DFT results

With DFT-LDA, we obtain for Mo2Ir (Fm-3m, cubic) an average DOS within approximately ±0.2 eV of the Fermi level of 0.976 states/eV per atom and a mean Fermi speed of 3.825 10⁵ m/s.

Calculations on anti-CdI2-type Ti2O (biaxial ε∥ = +0.5%, (0001) plane) with rev-vdW-DF2 yield an average DOS within approximately ±0.2 eV of the Fermi level of 0.368 states/eV per atom.

Calculations on MnFePd6 (P4/mmm, tetragonal) with WC yield an average DOS within approximately ±0.2 eV of the Fermi level of 0.748 states/eV per atom, a spin polarization ratio near the Fermi energy of -18.64 % and a maximum spin magnetic moment on a single atom of 3.840 μ_B.

With DFT (PBE), we obtain for K2TaCl6 (Fm-3m, cubic) (at p = 1 GPa) an average DOS within approximately ±0.2 eV of the Fermi level of 0.747 states/eV per atom.

With DFT (PBEsol), we obtain for CrNiSe2 (P-3m1, trigonal) (+0.8% [1-100] uniaxial strain) an average DOS within approximately ±0.2 eV of the Fermi level of 0.639 states/eV per atom, a spin polarization ratio near the Fermi energy of 53.23 %, a maximum spin magnetic moment on a single atom of 2.595 μ_B, a ΔE vs. the undeformed cell of 0.337 meV per atom and a uniaxial stress (+ tensile, − compressive) of 0.763 GPa.

Calculations on simple cubic Bi with DFT-LDA yield an average DOS within approximately ±0.2 eV of the Fermi level of 0.569 states/eV per atom and a mean Fermi speed of 16.27 10⁵ m/s.

Calculations on MoPBr (P-6m2, hexagonal) (at p = 3 GPa) with DFT-LDA yield an average DOS within approximately ±0.2 eV of the Fermi level of 0.783 states/eV per atom.

Calculations on TaMo (P4/nmm, tetragonal) with optB88-vdW yield an average DOS within approximately ±0.2 eV of the Fermi level of 0.595 states/eV per atom and a mean Fermi speed of 7.227 10⁵ m/s.

With DFT (PBEsol), we obtain for RuPtInSb (Cm, monoclinic) (biaxial ε∥ = -1.2%, (001) plane) an average DOS within approximately ±0.2 eV of the Fermi level of 0.469 states/eV per atom.

Calculations on fluorite-type ScH2 (Fm-3m) with DFT (PBE) yield an average DOS within approximately ±0.2 eV of the Fermi level of 0.243 states/eV per atom, a mean Fermi speed of 5.472 10⁵ m/s, an intraband plasma frequency ωp (isotropic average) of 4.643 eV and a product of resistivity and electron mean free path, averaged over directions of 12.73 10⁻¹⁶ Ω m².

Calculations on Ni4GeSi3 (Pm) with r2SCAN+rVV10 yield an average DOS within approximately ±0.2 eV of the Fermi level of 0.251 states/eV per atom.

Calculations on Pd2LiBi (Fm-3m, cubic) with DFT (PBE) yield an average DOS within approximately ±0.2 eV of the Fermi level of 0.458 states/eV per atom and a mean Fermi speed of 6.354 10⁵ m/s.

Calculations on NiAs-type PtBi with DFT (PBEsol) yield an average DOS within approximately ±0.2 eV of the Fermi level of 0.486 states/eV per atom and a mean Fermi speed of 8.635 10⁵ m/s.

Calculations on Pb5C3Ge2 (P3m1, trigonal) (at p = 1 GPa) with DFT-LDA yield an average DOS within approximately ±0.2 eV of the Fermi level of 0.223 states/eV per atom.

Calculations on WPI (P-6m2, hexagonal) with DFT (PBE) yield an average DOS within approximately ±0.2 eV of the Fermi level of 0.585 states/eV per atom.

With WC, we obtain for FeB (Pnma) (+2.4% uniaxial strain along [010]) an average DOS within approximately ±0.2 eV of the Fermi level of 0.809 states/eV per atom, a spin polarization ratio near the Fermi energy of -78.98 % and a maximum spin magnetic moment on a single atom of 1.147 μ_B. When unstrained FeB (Pnma) is measured, the ordered moment is 1.1 μB (for Fe, 4 K, magnetisation).

With DFT (PBEsol), we obtain for MnNiAsBr (P3m1, trigonal) (at p = 8 GPa) an average DOS within approximately ±0.2 eV of the Fermi level of 0.506 states/eV per atom, a mean Fermi speed of 2.868 10⁵ m/s, a spin polarization ratio near the Fermi energy of 28.07 % and a maximum spin magnetic moment on a single atom of 3.002 μ_B.

With DFT (PBE), we obtain for FeCo2S4 (C2/m, monoclinic) an average DOS within approximately ±0.2 eV of the Fermi level of 0.423 states/eV per atom and a maximum spin magnetic moment on a single atom of 1.656 μ_B.

With DFT (PBEsol), we obtain for ordered W0.5Mo0.5O3 (P4/mmm, tetragonal) (at p = 4 GPa) an average DOS within approximately ±0.2 eV of the Fermi level of 0.075 states/eV per atom.

With DFT (PBE), we obtain for AgSbSe2 (R-3m, rhombohedral) (at the lattice parameters of AgAsSe2) an average DOS within approximately ±0.2 eV of the Fermi level of 0.189 states/eV per atom and a mean Fermi speed of 6.090 10⁵ m/s.

Calculations on HfTaSe4 (P-3m1) (+1.2% shear strain between [11-20] and [0001]) with rev-vdW-DF2 yield an average DOS within approximately ±0.2 eV of the Fermi level of 0.399 states/eV per atom, a ΔE vs. the undeformed cell of 0.174 meV per atom and a τ_shear of 0.194 GPa.

With DFT (PBEsol), we obtain for CuIn2SnO6 (P-6m2, hexagonal) an average DOS within approximately ±0.2 eV of the Fermi level of 0.247 states/eV per atom, a spin polarization ratio near the Fermi energy of 66.06 % and a maximum spin magnetic moment on a single atom of 0.546 μ_B.

Calculations on Fe2CoNi (Pmmm, orthorhombic) (uniaxial [010] strain of +1%, laterally clamped) with DFT (PBEsol) yield an average DOS within approximately ±0.2 eV of the Fermi level of 1.078 states/eV per atom, a mean Fermi speed of 2.839 10⁵ m/s, a spin polarization ratio near the Fermi energy of -42.44 % and a maximum spin magnetic moment on a single atom of 2.502 μ_B.

Calculations on TaWTe4 (P-6m2, hexagonal) ([1-100]–[0001] shear strain: +2.25%) with DFT (PBEsol) yield an average DOS within approximately ±0.2 eV of the Fermi level of 0.541 states/eV per atom.

With r2SCAN meta-GGA, we obtain for Zr2VN (P63/mmc, hexagonal) (at the lattice parameters of Zr2AlN) an average DOS within approximately ±0.2 eV of the Fermi level of 0.571 states/eV per atom, a spin polarization ratio near the Fermi energy of -8.25 % and a maximum spin magnetic moment on a single atom of 1.750 μ_B.

With PBE+D2, we obtain for α-ZrSi (Pnma) an average DOS within approximately ±0.2 eV of the Fermi level of 0.266 states/eV per atom.

Calculations on ordered Si1.5Sn0.5C (P3m1, trigonal) with DFT-LDA (remark: doubtful: the k-mesh, or the interpolation on it, may be too coarse) yield an average DOS within approximately ±0.2 eV of the Fermi level of 0.330 states/eV per atom.

Calculations on InBi (P63mc) with revPBE (remark: doubtful) yield an average DOS within approximately ±0.2 eV of the Fermi level of 0.055 states/eV per atom.

With WC, we obtain for MoHg7 (Fm-3m) (remark: doubtful) an average DOS within approximately ±0.2 eV of the Fermi level of 0.263 states/eV per atom.

With DFT (PBEsol), we obtain for SrAl2NbO6 (I-42m, tetragonal) an average DOS within approximately ±0.2 eV of the Fermi level of 0.491 states/eV per atom.

Calculations on ScVSiGe (Pmc21, orthorhombic) (biaxial ε∥ = -1.6%, (100) plane) with DFT (PBEsol) yield an average DOS within approximately ±0.2 eV of the Fermi level of 0.374 states/eV per atom, a ΔE vs. the undeformed cell of 5.442 meV per atom and an average in-plane stress (tensile positive) of -3.567 GPa.

Calculations on Ru3Si (Fm-3m, cubic) (at the lattice parameters of Fe3Si) with DFT (PBEsol) (remark: doubtful) yield an average DOS within approximately ±0.2 eV of the Fermi level of 1.284 states/eV per atom.